K3Ta2AsS11 [Cc] by SCAN => a-axis lattice constant 14.381 angstrom, cell length b 12.591 angstrom, lattice parameter c 9.554 angstrom, angle between the a and c axes 99.90 degrees
Na2W2O7 [Cmce, #64] by DFT (PBEsol) (remark: of the electrons alone, at long wavelengths) => refractive index n 1.81, birefringence δ 0.229
Sr2CuO2Cl2 [I4/mmm, #139] by B3LYP => a-axis lattice constant 3.996 angstrom, lattice parameter c 16.519 angstrom; vs expt.: a = 3.972, c = 15.613 Å (K2NiF4-type body-centred tetragonal, 300 K, neutron diffraction)
cubic perovskite CsCaCl3 [Pm-3m, #221] by PBE0 => ΔH_f -2.46 eV atom⁻¹
orthorhombic LuFeO3 by r2SCAN0 (remark: in its own antiferromagnetic order) => magnetic moment 0.00 Bohr magnetons per atom; vs expt.: saturation moment per atom = 0.0108 μB (orthoferrite, in a saturating field, weak ferromagnetic moment of canted antiferromagnet)
CaSi2B2O8 [Pnma] by HSE06+D3 => static relative permittivity 6.7; vs expt.: static permittivity = 6.74 (by parallel-plate capacitance, on a single crystal)
K2SO4 [Pnma] by revPBE => a-axis lattice constant 7.818 angstrom, cell length b 6.013 angstrom, lattice parameter c 10.596 angstrom; vs expt.: a = 7.451, b = 5.75, c = 10.04 Å (200 K, diffraction, on the paper's own axes)
monoclinic CuO [C2/c, #15] by DFT (r2SCAN) (remark: the highest of several in any direction; with HSE06's ε∞) => LO phonon frequency at Γ 645 cm^-1